ordered In0.25Ga0.75P0.5As0.5 in P3m1, trigonal / PET-OMAD-S (machine-learned potential) / volume: 22.7 Å³ per atom
Sr2NiTeO6 in Immm, orthorhombic, ferromagnetic alignment / BEEF-vdW / largest spin moment on one atom: 1.608 μB
MgZn5S4Se2 in P3m1, trigonal, external pressure of 3 GPa / DFT (PBEsol) / mean electron mass: 0.17 electron masses
In2Bi in Fm-3m, cubic / r2SCAN meta-GGA / density: 7.019 g/cm³ / mean distance to the nearest neighbour: 3.230 Å / lattice constant a: 7.460 Å / mean distance from the Bi site to its 8 nearest neighbours: 3.230 Å
Na2PtC6N6 in P-31m / HSE06 hybrid DFT / mean electron mass: 3.42 electron masses
ordered Hg0.25Mg0.75S0.875Se0.125 in P3m1, trigonal / r2SCAN meta-GGA / theoretical smallest direct gap: 1.552 eV
IrAlO4 in I41md, at 7.5 GPa / SevenNet-0 (machine-learned potential) / volume: 9.8 Å³ per atom
Ca2MnS3 in C2/m, monoclinic / PET-OMat-S (machine-learned potential) / shear modulus (Hill average): 35.84 GPa / Young's modulus (Hill average): 90.76 GPa / Poisson's ratio (Hill average): 0.266 / longitudinal speed of sound in a polycrystal: 6.107 km/s / transverse speed of sound in a polycrystal: 3.447 km/s / elastic Debye temperature: 412.3 K
RuCo4NiTi2 in R-3m, rhombohedral / r2SCAN meta-GGA (remark: doubtful) / energy of formation: -0.19 eV per atom
Zr2O in P-3m1, trigonal, in the Ti2O lattice / r²SCAN+rVV10 / theoretical band gap: 0.00 eV
MnCo5Al6 in Cmmm, orthorhombic / optPBE-vdW / density of states within about 0.4 eV of the Fermi level: 0.568 states/eV per atom / spin polarisation near the Fermi level: -38.24 % / largest spin moment on one atom: 1.229 μB
full-Heusler ZrCo2Ga / r2SCAN meta-GGA / energy of formation: -0.44 eV per atom
ordered ReCoPdGa0.5Al0.5 in P-4m2, tetragonal / HSE03 / theoretical band gap: 0.00 eV
YFeC2 in P4/nmm, tetragonal / OFR2 / net moment: 0.22 μB per atom
LiLaO2 in P4/nmm, tetragonal / HSE06 hybrid DFT / theoretical smallest direct gap: 2.798 eV
Hg2Sn2SeTe3 in C2/m / MACE-MPA-0 (machine-learned potential) / bulk modulus: 37 GPa
Ni8Zn in I4/mmm, tetragonal / MACE-MPA-0 (machine-learned potential) / elastic constant C44: 123.3 GPa / Poisson's ratio (Hill average): 0.313 / longitudinal speed of sound in a polycrystal: 5.807 km/s / transverse speed of sound in a polycrystal: 3.030 km/s / elastic Debye temperature: 452.0 K
YBiIn2O6 in P-6m2 / HSE06 hybrid DFT / volume: 14.6 Å³ per atom
Ta2Ti2WRu3 in P4mm / HSE06 hybrid DFT / energy of formation: -0.61 eV per atom
MnNiSn4 in P4/mmm, tetragonal / BEEF-vdW (remark: not the ground state) / volume: 22.3 Å³ per atom
NiIrPt in Imma, orthorhombic, external pressure of 4.5 GPa / PBEsol+DMFT / largest lasting moment of a d shell in the paramagnet: 0.146 μB / largest instantaneous moment of a d shell: 1.040 μB / mass enhancement of the quasiparticles: 1.179
Co3Ru in P-6m2, hexagonal / r²SCAN+rVV10 / density of states within about 0.2 eV of the Fermi level: 0.976 states/eV per atom / mean Fermi velocity: 3.182 10⁵ m/s / spin polarisation near the Fermi level: -28.00 % / largest spin moment on one atom: 1.880 μB
FeNi2Ga in P4/mmm, tetragonal / DFT-LDA / theoretical band gap: 0.00 eV
CsHgNO3Cl2 in P63/mmc / LAK / theoretical band gap: 3.59 eV [expt.: band gap = 3.1 eV]